Cu₅Co (P4/mmm), +2.25% uniaxial strain along [001], other dimensions held | DFT-PBEsol | D(E) averaged from about 0.2 eV below to about 0.2 eV above EF: 0.591 states/eV per atom | DOS spin polarization near EF: -48.63 % | maximum local spin moment: 1.649 μB | energy relative to the unstrained structure: 3.910 meV per atom | uniaxial tensile stress (negative in compression): 4.751 GPa
V₃Se₂ (I4/mmm), on the lattice of V3S2 | DFT (LDA) | D(E) averaged from about 0.2 eV below to about 0.2 eV above EF: 0.625 states/eV per atom
MoSi2-type ZnTi₂ | DFT-r2SCAN | D(E) averaged from about 0.2 eV below to about 0.2 eV above EF: 0.838 states/eV per atom | mean magnitude of the group velocity on the Fermi surface: 3.041 10⁵ m/s
Zn₃La₂ (P3̄m1), on the lattice of Sr2Zn3 | HSEsol+SOC | D(E) averaged from about 0.2 eV below to about 0.2 eV above EF: 0.758 states/eV per atom
NbWS₂Se₂ (R3m) | rev-vdW-DF2 | D(E) averaged from about 0.2 eV below to about 0.2 eV above EF: 0.479 states/eV per atom
MoTiSi₂C₄ (P3m1), at 12 GPa | optB88-vdW | D(E) averaged from about 0.2 eV below to about 0.2 eV above EF: 0.259 states/eV per atom
ReB₃ (R3̄m) | WC | D(E) averaged from about 0.2 eV below to about 0.2 eV above EF: 0.344 states/eV per atom
corundum-type Mn2O3 (R-3c) | r²SCAN+SOC | D(E) averaged from about 0.2 eV below to about 0.2 eV above EF: 0.345 states/eV per atom | maximum local spin moment: 3.873 μB | magnitude of the largest atomic orbital magnetic moment: 0.015 μB; vs observed: Mn2O3 (Pbca): ordered moment = 3.1 μB (for Mn, 2 K, neutron powder diffraction)
Sb₄GaNAs₄ (I4̄) | MVS | D(E) averaged from about 0.2 eV below to about 0.2 eV above EF: 0.033 states/eV per atom
MoPd₄ (R3̄m) | LAK | D(E) averaged from about 0.2 eV below to about 0.2 eV above EF: 0.753 states/eV per atom
ZnCuTi₄ (P4/mmm) | LAK | D(E) averaged from about 0.2 eV below to about 0.2 eV above EF: 0.672 states/eV per atom
CoMg₄ (I4/m) | DFT-r2SCAN | D(E) averaged from about 0.2 eV below to about 0.2 eV above EF: 0.312 states/eV per atom
Hf₃S₄Te₂ (C2/m), -1% biaxial strain in the (100) plane | r²SCAN+D3(BJ) | D(E) averaged from about 0.2 eV below to about 0.2 eV above EF: 0.118 states/eV per atom | energy relative to the unstrained structure: 1.118 meV per atom | average in-plane normal stress (+ tensile, − compressive): -0.595 GPa
TaRu5 (Cmmm), on the lattice of TaNi5 | DFT-HSE06 | D(E) averaged from about 0.2 eV below to about 0.2 eV above EF: 0.602 states/eV per atom
Zn₃Si (Cmmm) | r²SCAN+SOC | D(E) averaged from about 0.2 eV below to about 0.2 eV above EF: 0.264 states/eV per atom | mean magnitude of the group velocity on the Fermi surface: 13.94 10⁵ m/s
Ir₅Ru (Cmmm), +1% biaxial strain in the (001) plane | DFT-r2SCAN | D(E) averaged from about 0.2 eV below to about 0.2 eV above EF: 0.849 states/eV per atom | energy relative to the unstrained structure: 5.778 meV per atom | average in-plane normal stress (+ tensile, − compressive): 6.396 GPa
PtCo (Pmma) | DFT-r2SCAN | D(E) averaged from about 0.2 eV below to about 0.2 eV above EF: 0.725 states/eV per atom | mean magnitude of the group velocity on the Fermi surface: 3.663 10⁵ m/s | DOS spin polarization near EF: -61.02 % | maximum local spin moment: 2.219 μB; vs observed: PtCo (CuAuI type, P4/mmm): ordered moment = 1.6 μB (for Co, atomically ordered)
CrHf₄ (I4/m), at 6 GPa | DFT (LDA) | D(E) averaged from about 0.2 eV below to about 0.2 eV above EF: 1.233 states/eV per atom
AuLuGe (P6₃mc), +2% uniaxial strain along [1-100] | DFT-r2SCAN (remark: doubtful: the average over energy may be far from the value at the Fermi level itself, and can even change the other way) | D(E) averaged from about 0.2 eV below to about 0.2 eV above EF: 0.157 states/eV per atom
Si₄C₃Ge (P4̄3m), +1% biaxial strain in the (001) plane, other dimensions held | BEEF-vdW | D(E) averaged from about 0.2 eV below to about 0.2 eV above EF: 0.134 states/eV per atom | energy relative to the unstrained structure: 2.708 meV per atom | average in-plane normal stress (+ tensile, − compressive): 3.426 GPa
Ca₄SbAs (P4/mmm) | DFT-PBEsol | D(E) averaged from about 0.2 eV below to about 0.2 eV above EF: 0.483 states/eV per atom | GH: 22.18 GPa | E_VRH: 55.98 GPa | C11: 66.82 GPa | C12: 33.90 GPa | C13: 16.62 GPa
NbZr₃CN₃ (Amm2) | LDA (VWN) | D(E) averaged from about 0.2 eV below to about 0.2 eV above EF: 0.329 states/eV per atom
Ga₃AgBa (I4̄m2), on the lattice of BaMgGa3 | DFT-r2SCAN | D(E) averaged from about 0.2 eV below to about 0.2 eV above EF: 0.395 states/eV per atom
Ga₃InN₃As (Cm) | DFT (LDA) | D(E) averaged from about 0.2 eV below to about 0.2 eV above EF: 0.067 states/eV per atom